W2MoSi6 (space group C222), (001) facet, 19.9 Å film / DFT-LDA / WF: 4.51 eV
PtNiAl3 (space group P3m1), (11-20) surface, 8.3 Å film / GGA-PBE / WF: 4.68 eV
NbSe2 (space group P63/mmc), freestanding sheet, 2 layers / DFT-LDA / WF: 5.82 eV; vs measured: NbSe2 (P63/mmc): work function = 5.9 eV
3R graphite (C), freestanding sheet, 2 layers / rev-vdW-DF2 (remark: doubtful) / WF: 4.45 eV; vs measured: C (graphene monolayer, P63/mmc): work function = 4.4 eV (monolayer, UPS)
LiTiO2 (space group I41/amd), (001) facet, 8.4 Å film / GGA-PBEsol / WF: 2.42 eV
rock-salt InP (space group Fm-3m), (001) facet, 13.8 Å film / DFT-LDA / WF: 4.89 eV; vs measured: InP (zincblende, F-43m): work function = 4.65 eV (5e+15 carriers per cm³, 300 K, n-type, photoemission)
HfWO4 (space group Cmmm), (010) facet, 7.0 Å film / DFT-LDA / WF: 3.97 eV
As2Te3, Si-on-As substitution (Si(As)) (6-fold site) in a sheet, 1 in 12 / GGA-PBEsol / WF: 4.45 eV